Calculated properties

tetragonal HfSi5N8 [I-4]; GFN1-xTB (tight binding); atomic volume: 11.0 Å^3/atom
orthorhombic HfWNb2O8 [Pmmm]; PBEsol; atomic volume: 11.7 Å^3/atom
CuAu-ordered InGaSb2 [P-4m2]; PBE+D3(BJ); atomic volume: 32.2 Å^3/atom
orthorhombic Co2NiSi6 [Immm]; SevenNet-l3i5 (machine-learned potential); atomic volume: 12.9 Å^3/atom
cubic IrPt [Pm-3m]; PBEsol; atomic volume: 14.9 Å^3/atom
CuBO2 [I-42d]; MACE-MPA-0 (machine-learned potential); atomic volume: 8.5 Å^3/atom
monoclinic ScAlO3 [Cm], (100) biaxial strain, ε = -2%; rigid-ion Morse (force field); atomic volume: 11.1 Å^3/atom; vs measured: unstrained ScAlO3 (Pnma): volume 9.30 Å³/atom (293 K, diffraction)
rhombohedral LiLuO2 [R-3m]; PET-MAD-S 1.6+D3(BJ) (machine-learned potential); atomic volume: 11.2 Å^3/atom
hexagonal WAl5 [P6322], [0001] axis strained uniaxially by -0.8%; r²SCAN; atomic volume: 15.0 Å^3/atom
rhombohedral PbSnBi2 [R3m]; LDA; atomic volume: 31.1 Å^3/atom
Ga2TeSe [R3m]; optB88-vdW; atomic volume: 28.3 Å^3/atom
monoclinic SnGeO4 [P21/c]; PBE; atomic volume: 11.1 Å^3/atom
tetragonal Hf3TiO8 [I-42m]; PBEsol; atomic volume: 10.7 Å^3/atom
trigonal Mg2ZnO3 [P-3m1], [0001] axis strained uniaxially by -1%; PBEsol; atomic volume: 9.4 Å^3/atom
tetragonal RbLaTi2O6 [P4/mmm]; RPBE; atomic volume: 12.7 Å^3/atom
hexagonal InGaO3, (11-20) biaxial strain, ε = -3%; PET-OMat-S (machine-learned potential); atomic volume: 11.7 Å^3/atom; vs measured: unstrained InGaO3 (P63/mmc): volume 11.42 Å³/atom (diffraction)
Ta3WC2N2 [Cm], -1.2% biaxial strain in the (100) plane; PBEsol; atomic volume: 10.4 Å^3/atom
tetragonal HfZrO4 [P-4m2]; PBE; atomic volume: 11.3 Å^3/atom
orthorhombic CoRhBO4 [Pnma]; PBE+U; atomic volume: 9.7 Å^3/atom
HfPbO4 [P-4m2]; MACE-MPA-0 (machine-learned potential); atomic volume: 12.2 Å^3/atom
MoReTe4 [P-6m2]; r2SCAN+rVV10; atomic volume: 26.0 Å^3/atom
InAlAsBi [P3m1]; PBE; atomic volume: 31.3 Å^3/atom
rhombohedral GeSi3 [R3m], (0001) biaxial strain, ε = -2%; PET-OMat-S (machine-learned potential); atomic volume: 20.5 Å^3/atom
trigonal TaHf5CN5 [P3m1]; PBEsol; atomic volume: 11.4 Å^3/atom